compound  space group  case  theory  remark  result  measured
trigonal Ge3C  No. 156  -  RPBE  -  density of electronic states g(E) within roughly 0.2 eV on either side of the Fermi level 0.094 states/eV per atom  -
hexagonal SiC  No. 187  -  MACE-MPA-0 (machine-learned potential)  -  ΔEf 1.03 eV atom⁻¹  SiC (phase not stated): formation enthalpy = -65.3 kJ/mol (298 K, marked uncertain)
Mg4GeSiO8  F-43m  -  MACE-MPA-0+D3(BJ) (machine-learned potential)  without LO-TO splitting  ω_max(Γ) 764 cm-1  -
WC-type NbN  No. 187  at a pressure of 3 GPa  DFT-r2SCAN  -  ΔV/V0 -0.895 %  -
beta-MoGe2  I4/mmm  -1% biaxial strain in the (001) plane  DFT-PBEsol  -  density of electronic states g(E) within roughly 0.2 eV on either side of the Fermi level 0.251 states/eV per atom; average vF 4.107 10⁵ m/s; strain energy Es 4.096 meV per atom; half-trace of the in-plane stress tensor (compression negative) -4.245 GPa  -
trigonal Cd2SSe  No. 156  (0001)-plane biaxial strain: +1%  PBE+D4  -  cell volume per atom 27.4 Å^3/atom  -
tetragonal BaTiGe  No. 129  (001)-plane biaxial strain: +1.6%  DFT-PBE  -  density of electronic states g(E) within roughly 0.2 eV on either side of the Fermi level 1.402 states/eV per atom; strain energy Es 3.460 meV per atom; half-trace of the in-plane stress tensor (compression negative) 1.092 GPa  -
β-Sn  -  -  DFT (LDA)  -  density of electronic states g(E) within roughly 0.4 eV on either side of the Fermi level 0.457 states/eV per atom  -
B2 CoGa  Pm-3m  -  PET-OMat-S (machine-learned potential)  without LO-TO splitting  ω_max(Γ) 227 cm-1  -
monoclinic Sn3HfO8  No. 3  -  HSE06@PBE  -  calculated minimum direct energy gap 4.093 eV  -
monoclinic TaPtSe4  No. 15  uniaxially strained by -0.75% along [010]  PBE+D3(BJ)  -  calculated band gap Eg 0.00 eV  -
cubic SbZn3  No. 221  keeping the TiZn3 lattice  DFT (LDA)  doubtful  average vF 13.09 10⁵ m/s  -
K5NaTe3  P-62m  -  DFT-PBE  -  me* 0.24 m₀  -
tetragonal LiAs  No. 123  -  DFT-r2SCAN  -  incompressibility 57 GPa  -
cubic AlGa3P4  No. 215  keeping the AlIn3P4 lattice  PBE0  -  calculated band gap Eg 2.41 eV  -
trigonal InGaAlAs3  No. 156  (0001)-plane biaxial strain: -3%  DFT-PBE  -  strain energy Es 20.55 meV per atom; half-trace of the in-plane stress tensor (compression negative) -4.401 GPa  -
MgZn3Cd2O6  Cm  -2% biaxial strain in the (100) plane  DFT-PBE  -  harmonic mean of the directional hole effective masses 0.407 m₀; strain energy Es 4.819 meV per atom; half-trace of the in-plane stress tensor (compression negative) -2.663 GPa  -
MgGaSe2I  P2/m  -  B3LYP  -  calculated minimum direct energy gap 1.803 eV  -
cubic YCu  No. 221  -  optB86b-vdW  without LO-TO splitting  ω_max(Γ) 145 cm-1  -
orthorhombic CdZnSSe  No. 25  under biaxial strain of +2% in the (010) plane, other dimensions fixed  HSE06@PBE  -  calculated band gap Eg 1.67 eV  Cd0.5Zn0.5S0.5Se0.5 (wurtzite, P63mc): band gap = 2.45 eV (film, 300 K, optical transmission)
TiGeN2O  Cc  +2.25% shear strain between [001] and [100]  DFT-r2SCAN  -  me* 2.12 m₀  -
trigonal Ga4SeS3  No. 156  (0001)-plane biaxial strain: +1.5%  PBE+D3(BJ)  -  me* 0.16 m₀  -
rhombohedral Al3Nb3N8  No. 166  -  PET-OMAD-S (machine-learned potential)  -  lowest zone-centre optic mode frequency (negative when imaginary) 75.99 cm-1  -
Al6Se5S  -  two-dimensional crystal  DFT (LDA)  -  calculated minimum direct energy gap 2.047 eV  -
wurtzite CdTe  -  -  PBE+D4  without LO-TO splitting  ω_max(Γ) 146 cm-1  CdTe (F-43m): highest zone-centre phonon = 141 cm⁻¹ (Raman scattering)
triclinic BPO4  No. 1  (001)-plane biaxial strain: -1%  DFT-PBEsol  -  calculated band gap Eg 5.51 eV  -
monoclinic TaNb3O8  No. 12  -  DFT-PBE  -  a 9.937 Å; lattice constant b 5.830 Å; unit-cell parameter c 4.964 Å; D_calc 6.787 g/cm³; avg. NN distance rNN 2.028 Å; β (conventional cell) 90.06 degrees  -
CuPt-ordered InGaAs2  R3m  +1% biaxial strain in the (0001) plane  DFT-PBEsol  -  a 4.198 Å; unit-cell parameter c 20.31 Å; D_calc 5.375 g/cm³; avg. NN distance rNN 2.508 Å; shortest Ga nearest-neighbour distance 2.449 Å; longest center-to-vertex distance in the Ga coordination polyhedron 2.534 Å  -
LuMnSi2  Pnma  -  DFT-PBE  -  net magnetic moment μ 0.00 Bohr magnetons per atom  -
orthorhombic Ga3P2N  No. 36  uniaxially strained by +2.4% along [001]  DFT (LDA)  -  harmonic mean of the directional hole effective masses 0.298 m₀  -
hexagonal SnSiC2  No. 186  -  GW (G0W0@PBE)  -  calculated minimum direct energy gap 2.851 eV  -
trigonal MgCuNF  No. 156  -  DFT-PBE  -  ΔEf -0.75 eV atom⁻¹  -